Experiment gives unstrained WC (P-6m2) a volume of 10.38 Å³/atom (diffraction). According to GGA-PBEsol, rocksalt tungsten carbide ((110) biaxial strain, ε = -1.5%) has a volume per atom of 10.1 Å^3/atom.